Simulation summary

We ran DFT-HSE06 on Pb_Bi (site 1 of 2) in Bi5Ca8S (space group I-4) (1/10 substitution) and found that its density of states within about 0.4 eV of the Fermi energy is 0.289 states/eV per atom.
When P_Si (site 2 of 5) in Si5Sn2 (space group C2/m) (1/30 substitution) is calculated with DFT-r2SCAN, the theoretical energy separation between the highest filled and lowest empty states is 0.000 eV.
When NbNi4 (space group Imma) is calculated with MACE-MPA-0 (machine-learned potential), the lowest zone-center optical phonon frequency (negative if imaginary) is 81.68 cm⁻¹.
When GdO2 (space group C2/m) is calculated with DFT-PBEsol, the theoretical bandgap is 2.57 eV.
We ran N12 on Cr_Ag in chalcopyrite AgGaS2 (1/8 substitution) (remark: doubtful: it includes the strain energy of another functional's geometry) and found that its substitution energy E_sub is 1.30 eV.
When Au6In2Sn (space group C2/m) is calculated with DFT-r2SCAN, the V/N is 19.9 A^3/atom.
When Au_Mg (site 2 of 2) in CdMg2Te6Zn3 (space group P1) (1/4 substitution) is calculated with PET-OMat-S (machine-learned potential), the substitution energy E_sub is 1.95 eV.
We ran SevenNet-l3i5 (machine-learned potential) on Co4NiSi10 (space group I4/mmm) and found that its C44 is 54.43 GPa and its polycrystalline Poisson's ratio ν (Hill average) is 0.405.
When Te_Se (next to 2 Cu and 3 Sc) in CuScSe2 (space group P2/m) (1/16 substitution) is calculated with MACE-MPA-0 (machine-learned potential), the substitution energy E_sub is 0.70 eV.
When P_As (4-fold site) in As2IrLaRh (space group Cmme) (1/12 substitution) is calculated with DFT-HSE06 (remark: doubtful: it includes the strain energy of another functional's geometry), the substitution energy E_sub is -0.67 eV.
We ran LAK on PbSi3 (space group P-4m2) and found that its density of states within about 0.4 eV of the Fermi energy is 0.034 states/eV per atom.
When ScInF4 (space group P-1) is calculated with DFT-HSE06, the theoretical largest energy gap near the Fermi level is 3.839 eV and the theoretical energy separation between the highest filled and lowest empty states is 3.839 eV.
When a film, in (11-20) orientation, of FGeSr (approximately 8 Å thick, indexed in the ordered unit cell, with Pb on the outermost Ge sites) is calculated with rMS-RPBEl, the conduction band minimum below the vacuum level is 2.90 eV.
When the (1 0 0) surface of ordered Sn0.4Ge0.6Se0.2Te0.8 (space group Imm2) (thickness t = 8.4 Å) is calculated with TM (remark: doubtful: it includes the strain energy of another functional's geometry), the specific surface energy is 0.34 J m-2.
We ran DFT-HSE06 on Zn_i (q = 0) in PdSr4Zn3 (space group Pmm2) (32-atom host supercell) and found that its density of states within about 0.4 eV of the Fermi energy is 0.548 states/eV per atom.
We ran r2SCAN+D3(BJ)-ATM on AtK (space group Fm-3m) and found that its E_form is -1.73 eV per atom.
When Bi_Cd (q = 0) (next to 6 S) in BiCdClS2 (space group C2/m) (30-atom host supercell) is calculated with DFT (LDA) (remark: doubtful), the cell spin magnetic moment is 0.499 μ_B and the largest local spin magnetic moment μ_spin is 0.256 μ_B.
We ran DFT-r2SCAN on the (0 1 0) surface of AtBa2N2 (space group C2/c) (thickness t = 4.4 Å) and found that its specific surface energy is 0.43 J m-2.
When As_S (next to 2 Ag and 2 Pt) in AgPt2S4 (space group P2/m) (1/16 substitution) is calculated with DFT-r2SCAN, the a is 6.288 angstrom, the unit cell dimension b is 7.205 angstrom, the lattice parameter c is 6.804 angstrom, the avg. dopant–NN distance (4 neighbors) is 2.548 angstrom and the volumetric strain based on volume per atom is 0.747 %.
We ran HISS+SOC on the (100) surface of KCaClBr2 (space group Cmcm) (8.4 Å film) and found that its theoretical lowest direct band-gap energy E_dir is 5.141 eV.
We ran DFT-HSE06 on the (0 1 0) surface of ordered In0.2Al0.8As0.4Sb0.6 (space group Cm) (thickness t = 8.5 Å) and found that its conduction band minimum below the vacuum level is 3.92 eV.
When the (1 0 0) surface of Al5CoCu3 (space group I-4m2) (thickness t = 6.0 Å) is calculated with PET-OMat-S (machine-learned potential), the specific surface energy is 0.87 J m-2.
We ran DFT-PBEsol on Mn_V in α-O5V2 (1/8 substitution) (remark: doubtful: the result may have an error that comes from the set-up or the analysis) and found that its largest local spin magnetic moment μ_spin is 1.351 μ_B.
We ran HISS on P_Se in Pb3SeZr5 (space group P63/mcm) (1/4 substitution) and found that its density of states within about 0.4 eV of the Fermi energy is 0.342 states/eV per atom.
We ran DFT-HSE06 on LiO2RbZn (space group C2/m) and found that its V/N is 13.8 A^3/atom.
When TaV2W3 (space group P4/mmm) is calculated with SevenNet-l3i5 (machine-learned potential), the E_form is -0.16 eV per atom.
We ran r2SCAN+rVV10 on Hg_Al (site 8 of 15) in Al13Co4 (space group Pnnm) (1/78 substitution) and found that its density of states within about 0.4 eV of the Fermi energy is 0.290 states/eV per atom.
When O4SrY2 (space group Cmcm) is calculated with DFT-HSE06, the theoretical largest energy gap near the Fermi level is 4.733 eV and the theoretical energy separation between the highest filled and lowest empty states is 4.733 eV. In the lab, O4SrY2 (Pnma) shows a band gap of 6.1 eV (vacuum-ultraviolet reflectance).
We ran DFT-PBEsol on a film, in (110) orientation, of Au5CaLa4 (around 10 Å thick, {110} surface in the parent cubic setting) and found that its density of states within about 0.2 eV of the Fermi energy is 0.841 states/eV per atom.
When Co_Pt in 1T-PtS2 (space group P-3m1) (5.56% Co-doped) is calculated with rVV10, the theoretical largest energy gap near the Fermi level is 0.223 eV and the theoretical energy separation between the highest filled and lowest empty states is 0.000 eV. Measurements on undoped PtS2 (P-3m1) find a band gap of 0.95 eV.
When In4MgMnSe8 (space group R3m) is calculated with HSE12s (remark: not the ground state), the largest local spin magnetic moment μ_spin is 4.651 μ_B.
When ordered K0.75Na0.25HS (space group P1) is calculated with DFT-HSE06, the reflectance at 589 nm is 5.574 %, the real refractive index (589 nm) is 1.618, the k at 589 nm is 0.000, the real refractive index (193 nm) is 2.088 and the k at 193 nm is 0.304.